First-principles data

ordered Sn0.75Si0.25O2 (Immm, #71), neutral interstitial O, 36-atom cell by DD-RSH-CAM => theoretical widest gap near the Fermi level 5.072 eV, theoretical gap between filled and empty levels 5.072 eV
InGa2P2Sb (Cm, #8), neutral In-on-Ga antisite defect (next to 2 P and 2 Sb), 36-atom cell by GGA-PBEsol => theoretical widest gap near the Fermi level 0.360 eV, theoretical gap between filled and empty levels 0.360 eV
zirconium trisulfide (P21/m, #11) by HSE06+D3(BJ) => theoretical widest gap near the Fermi level 1.876 eV, theoretical gap between filled and empty levels 1.876 eV; vs lab value: optical gap 2.2 eV (ZrSe3 type, optical absorption)
Cs2PdTe2 (Pbam, #55), neutral Pd vacancy, 30-atom cell by HSE => theoretical widest gap near the Fermi level 0.689 eV, theoretical gap between filled and empty levels 0.076 eV
wurtzite zinc telluride (P63mc, #186), Ge replacing Zn, 1 in 18 by r²SCAN => theoretical widest gap near the Fermi level 1.125 eV, theoretical gap between filled and empty levels 1.125 eV; vs lab value: ZnTe (P63mc): band gap 2.3 eV (nanostructure, micro-photoluminescence of single nanowires at room temperature)
Hg6SeTe5 (P2), I substituting for Te (site 1 of 3), 1 in 10 by HSE => theoretical widest gap near the Fermi level 0.533 eV, theoretical gap between filled and empty levels 0.000 eV
MgIn2Se4 (Fd-3m), neutral In vacancy, 28-atom cell by HSE => theoretical widest gap near the Fermi level 1.410 eV, theoretical gap between filled and empty levels 0.000 eV
K3YCl6 (R-3, #148) by M06-2X => theoretical widest gap near the Fermi level 8.784 eV, theoretical gap between filled and empty levels 8.784 eV
cadmium telluride (P42/mnm, #136), I replacing Te, 1 in 16 by GGA-PBEsol => theoretical widest gap near the Fermi level 0.739 eV, theoretical gap between filled and empty levels 0.000 eV; vs lab value: undoped CdTe (phase not stated): band gap 1.5 eV (rounded value)
GST124 (R3m, #160), Ru replacing Sb (site 2 of 2), 1 in 8 by HSE => theoretical widest gap near the Fermi level 0.326 eV, theoretical gap between filled and empty levels 0.000 eV
lead diselenide (I4/mcm, #140), Lu replacing Pb, 25% Lu by HSE => theoretical widest gap near the Fermi level 0.682 eV, theoretical gap between filled and empty levels 0.000 eV
In2AlAs3 (P1, #1) by HSE => theoretical widest gap near the Fermi level 1.028 eV, theoretical gap between filled and empty levels 1.028 eV
M'-type lutetium tantalate, Mo replacing Lu, 1 in 4 by vdW-DF2 => theoretical widest gap near the Fermi level 2.146 eV, theoretical gap between filled and empty levels 1.323 eV
Ba2LaRuO6 (P-1, #2), Ra replacing La, 1 in 4 by HSE (remark: not the ground state; doubtful: the cell isn't fully relaxed) => theoretical widest gap near the Fermi level 0.638 eV, theoretical gap between filled and empty levels 0.261 eV, net spin moment of the cell 11 μB, largest spin moment on one atom 1.788 μB
CsMgAgS2 (Cmme, #67), neutral Mg-on-Ag antisite defect, 30-atom cell by r²SCAN => theoretical widest gap near the Fermi level 2.358 eV, theoretical gap between filled and empty levels 0.000 eV
wurtzite boron phosphide by optB88-vdW => theoretical widest gap near the Fermi level 1.201 eV, theoretical gap between filled and empty levels 1.201 eV; vs lab value: BP (F-43m): band gap 2.0 eV (298 K)
TiVO3 (R-3, #148), Zr replacing Ti, 1 in 8 by HSE => theoretical widest gap near the Fermi level 1.772 eV, theoretical gap between filled and empty levels 1.772 eV, net spin moment of the cell 0.000 μB, largest spin moment on one atom 2.257 μB
In2Al3P2As3 (Cm), neutral P vacancy (next to 2 Al and 2 In), 30-atom cell by HSE (remark: doubtful) => theoretical widest gap near the Fermi level 1.124 eV, net spin moment of the cell 0.000 μB, largest spin moment on one atom 0.000 μB
HgCrF6 (R-3, #148) by B1WC (remark: doubtful) => theoretical widest gap near the Fermi level 2.253 eV
K2NiF4-type C2S by HSE12 => theoretical widest gap near the Fermi level 6.682 eV, theoretical gap between filled and empty levels 6.682 eV
SrCdSbBr (R-3m, #166) by mTASK => theoretical widest gap near the Fermi level 1.027 eV, theoretical gap between filled and empty levels 1.027 eV
Ba2ThAg2Se5 (C2/m, #12), Rb replacing Ba, 1 in 6 by r²SCAN => theoretical widest gap near the Fermi level 1.486 eV, theoretical gap between filled and empty levels 0.000 eV
NiTeO4 (Imma, #74) by HSE (remark: not the ground state) => theoretical widest gap near the Fermi level 2.559 eV, theoretical gap between filled and empty levels 2.559 eV, largest spin moment on one atom 1.729 μB
Rb2CaNiF6 (Fm-3m), Cu substituting for Ni, 1 in 4 by r²SCAN (remark: doubtful: the run may have ended in a false, metastable or unconverged electronic or spin state) => theoretical widest gap near the Fermi level 2.640 eV, theoretical gap between filled and empty levels 0.000 eV